Computed values

Pr8YGa in P4/mmm
functional: PBEsol
ρ: 6.68 g/cc
formation energy ΔEcp relative to the most competing phases: 43 meV per atom
DOS(EF): 1.31 per eV per atom

La2NbRh3Be12 in P6/mmm, hexagonal
functional: r2SCAN
minimum over directions of the r2SCAN phonon-limited resistivity ρ at 300 K: 16.93 micro-ohm cm
r2SCAN electrical resistivity anisotropy ratio (max/min): 2.62
resistivity due to phonon scattering at 77 K, calculated with Ziman's formula: 4.32 micro-ohm cm
r2SCAN relative temperature coefficient of the electron-phonon resistivity, d(ln ρ)/dT, at 300 K: 0.396 % per K
τ_Drude (300 K, r2SCAN): 11.6 fs
ħω_p (r²SCAN): 3.83 eV

ScHfN2 in P4/nmm, tetragonal
functional: r2SCAN
ΔEf: -2.1 eV atom⁻¹

Ba4Cu2Sc2O9 in Fmmm, orthorhombic
functional: r2SCAN+U
ΔEf: -2.8 eV atom⁻¹

KPb4V3O12 in P6_3, hexagonal
functional: r2SCAN+U
modulus of rigidity (G): 23 GPa
Young's modulus: 58 GPa

Ti5V2O13 in P-1, triclinic, temperature: 300
functional: r2SCAN+U
r2SCAN+U BTE 4ph share of heat-carrying phonon scattering at T = 300 K: 6.9 %
phonon mean free path at 50% cumulative lattice thermal conductivity at 300 K (BTE, r2SCAN+U): 35.8 nm

ZnO in P63mc
functional: Boltzmann equation in r2SCAN
relative coherence contribution to the lattice thermal conductivity at 300 K (BTE, r2SCAN): 0.83 %
r2SCAN Boltzmann-transport lattice thermal conductivity anisotropy (highest/lowest direction) at 300 K: 1.01
κ_lat along the lowest-conductivity axis (T = 300 K, BTE, r²SCAN): 36.95 W/(m·K)
average phonon linewidth-to-frequency ratio at 300 K from the Boltzmann transport equation with r2SCAN: 0.75 %
average lattice thermal conductivity at 300 K from the Boltzmann transport equation with r2SCAN: 37.09 W/(m·K)
observed: ZnO (wurtzite, P63mc): thermal conductivity = 60 W/(m K) (300 K)

Cu2HgSiTe2S2(110) slab in C2, monoclinic
functional: r2SCAN
remark: may be polar
surface energy: 0.4 J m-2

pyrite iron disulfide
functional: r2SCAN
average volume per atom: 13 Å^3/atom
observed: volume = 13.24 Å³/atom (diffraction)

ordered TlAgHg0.5Zn1.5As2Se6 in C2, monoclinic
functional: r2SCAN
average volume per atom: 27 Å^3/atom

TaW(103) slab in P4/nmm, tetragonal
functional: r2SCAN
surface energy: 3.2 J m-2

CuCo3O4 in I4/mcm, tetragonal
functional: r2SCAN+U
average volume per atom: 10 Å^3/atom

K3GaAl8 in I-4m2, tetragonal
functional: r2SCAN
ρ: 2.20 g/cc
formation energy ΔEcp relative to the most competing phases: -1 meV per atom
atomisation energy per atom: 2.89 eV atom⁻¹
DOS(EF): 0.05 per eV per atom

ScGa2RhO6 in P-3m1, trigonal
functional: r2SCAN
net magnetic moment μ: 0.0 μB/atom

HfV3O8 in Pc, monoclinic
functional: r2SCAN+U
average volume per atom: 11 Å^3/atom

BaV4O9 in P4/n, tetragonal
functional: r2SCAN+U
average volume per atom: 15 Å^3/atom
observed: BaV4O9 (P2/c): volume = 11.67 Å³/atom (150 K, diffraction)

Mn2WSi in Fm-3m, cubic
functional: PBEsol
net magnetic moment μ: 0.0 μB/atom

Y3GeS2 in P3_112, trigonal
functional: r2SCAN
modulus of rigidity (G): 58 GPa
Young's modulus: 142 GPa

CeMgSbN in P4/nmm, tetragonal
functional: r2SCAN
modulus of rigidity (G): 36 GPa
Young's modulus: 90 GPa

Fe5Co3 in Im-3m
functional: r2SCAN
bulk modulus: 206 GPa

Mn3Fe(013) slab in Pmmm, orthorhombic
functional: r2SCAN
work function: 4.1 eV

NaCoO2 (sodium cobalt oxide) in Pna2_1, orthorhombic
functional: r2SCAN+U
ρ: 3.56 g/cc

Ti2O2Te in P42/nmc
functional: r2SCAN+U
net magnetic moment μ: 0.4 μB/atom

Sn2As5 in C2/m, monoclinic
functional: r2SCAN
modulus of rigidity (G): 17 GPa
Young's modulus: 43 GPa